Al2 Pt1 Ru1 (P4/mmm, #123); AM05+SOC; density of states within about 0.2 eV of the Fermi level 0.171 states/eV per atom; mean Fermi velocity 7.320 10⁵ m/s
hexagonal MnCoGe, +0.8% biaxial strain parallel to (10-10); PBEsol; density of states within about 0.2 eV of the Fermi level 0.773 states/eV per atom; spin polarisation near the Fermi level -7.44 %; largest spin moment on one atom 2.489 μB; energy relative to the unstrained cell 1.618 meV/atom; mean in-plane stress, positive in tension 2.599 GPa; vs measured: MnCoGe (hexagonal Ni2In-type, P63/mmc): ordered moment 2.4 μB (for Mn, NMR)
F6 Na1 Rh1 (R-3, #148), -0.8% biaxial strain parallel to (0001); AM05; density of states within about 0.2 eV of the Fermi level 0.887 states/eV per atom; spin polarisation near the Fermi level -99.95 %; largest spin moment on one atom 1.116 μB
C2 Nb2 Ti1 (Immm, #71); r²SCAN; density of states within about 0.2 eV of the Fermi level 0.447 states/eV per atom; Drude plasma energy (mean over directions) 4.213 eV; resistivity times mean free path, ρλ (mean over directions) 13.52 10⁻¹⁶ Ω m²
La2Sc3P4As (Imm2), +2.4% biaxial strain in the (010) plane, other dimensions held; HSE06; density of states within about 0.2 eV of the Fermi level 0.045 states/eV per atom; energy relative to the unstrained cell 16.86 meV/atom; mean in-plane stress, positive in tension 4.647 GPa
TiRuAl4 (Cmmm); r²SCAN+SOC; density of states within about 0.2 eV of the Fermi level 0.356 states/eV per atom
Hg2 Se1 Te1 (Pmmn, #59), using the Sn2SeTe cell parameters; PBEsol+U+SOC (remark: doubtful); density of states within about 0.2 eV of the Fermi level 0.612 states/eV per atom
Hf3Sb (Pm-3m); HISS; density of states within about 0.2 eV of the Fermi level 0.772 states/eV per atom; mean Fermi velocity 3.336 10⁵ m/s